DFT results

Task: estimate the DFT (PBEsol) result for LuWAs3 (R-3c, No. 167) (at 8 GPa).
Answer: volume 19.3 Å³ per atom

Task: estimate the r2SCAN meta-GGA result for In2Ga2As3Sb (P3m1).
Answer: volume 27.2 Å³ per atom

Task: estimate the r2SCAN meta-GGA result for LiPt7 (Fm-3m, No. 225) (+0.8% uniaxial strain along [110]).
Answer: volume 14.9 Å³ per atom
When unstrained LiPt7 (Fm-3m) is measured, the volume is 14.41 Å³/atom (diffraction).

Q: What does SevenNet-l3i5 (machine-learned potential) give for SiSbAsO7 (P63, No. 173) (at 10 GPa)?
A: The volume is 12.6 Å³ per atom.

Q: What does GFN1-xTB (tight binding) give for Sn2Si4CGe5 (P1)?
A: The volume is 22.0 Å³ per atom.

Q: What does r2SCAN meta-GGA give for Mg4HfSiO8 (C2/m) (at 8 GPa)?
A: The volume is 10.1 Å³ per atom.

Q: What does DFT (PBEsol) give for In (Im-3m)?
A: The volume is 26.0 Å³ per atom.
In experiments on In (I4/mmm), the volume is 26.02 Å³/atom (diffraction).

Q: What does rev-vdW-DF2 give for ScGe2SbTe5 (P3m1, No. 156) (-0.5% biaxial strain in the (0001) plane)?
A: The volume is 29.0 Å³ per atom.

Q: What does DFT-LDA give for Hf2Ti7 (Amm2, No. 38) (+2% uniaxial strain along [100])?
A: The volume is 17.2 Å³ per atom.

Task: estimate the WC result for Mg5S4Se (Cm, No. 8).
Answer: volume 23.8 Å³ per atom

Q: What does rev-vdW-DF2 give for rock-salt PbTe (Fm-3m)?
A: The volume is 34.6 Å³ per atom.
Measurements on it find a volume of 33.90 Å³/atom (diffraction).

Task: estimate the DFT (PBE) result for Cs2GeCl3I3 (R3m) (-0.75% uniaxial strain along [0001]).
Answer: volume 41.0 Å³ per atom

Task: estimate the DFT (PBE) result for Tm7Ni4InGe12 (P4/m, No. 83).
Answer: volume 18.6 Å³ per atom

Task: estimate the SCAN result for cadmium oxide (Fm-3m, No. 225).
Answer: volume 13.0 Å³ per atom
In experiments on CdO (Fm-3m), the volume is 12.94 Å³/atom (diffraction).

Task: estimate the GFN1-xTB (tight binding) result for MoWSSe3 (P3m1, No. 156).
Answer: volume 18.8 Å³ per atom

Q: What does DFT (PBEsol) give for CdHgSSe (R3m, No. 160) (-1% biaxial strain in the (0001) plane)?
A: The volume is 26.6 Å³ per atom.

Q: What does DFT (PBEsol) give for Sn2GeTe3 (P-3m1, No. 164) (-2% biaxial strain in the (0001) plane)?
A: The volume is 28.6 Å³ per atom.

Task: estimate the GFN1-xTB (tight binding) result for GeSi2N4 (Pm, No. 6) (-2.4% biaxial strain in the (001) plane).
Answer: volume 11.5 Å³ per atom

Task: estimate the r2SCAN meta-GGA result for PbAu2O4 (I41/a, No. 88).
Answer: volume 14.4 Å³ per atom

Q: What does rev-vdW-DF2 give for nickel bromide (P-3m1, No. 164) (started as C2/m)?
A: The volume is 23.1 Å³ per atom.
Experiment gives NiBr2 (R-3m) a volume of 24.21 Å³/atom (diffraction).

Q: What does optB88-vdW give for cubic cesium lead chloride (Pm-3m, No. 221)?
A: The volume is 36.8 Å³ per atom.
Experiment gives it a volume of 35.22 Å³/atom (diffraction).

Q: What does r2SCAN meta-GGA give for ZrTiN2 (C2/m, No. 12) (-3% uniaxial strain along [001])?
A: The volume is 10.7 Å³ per atom.

Task: estimate the PET-MAD-S 1.6+D3(BJ) (machine-learned potential) result for arsenic pentafluoride (P63/mmc, No. 194).
Answer: volume 13.9 Å³ per atom
Experiment gives it a volume of 15.42 Å³/atom (diffraction).

Task: estimate the MACE-MPA-0 (machine-learned potential) result for CsCl-type ZrOs.
Answer: volume 17.8 Å³ per atom
In experiments on it, the volume is 17.37 Å³/atom (diffraction).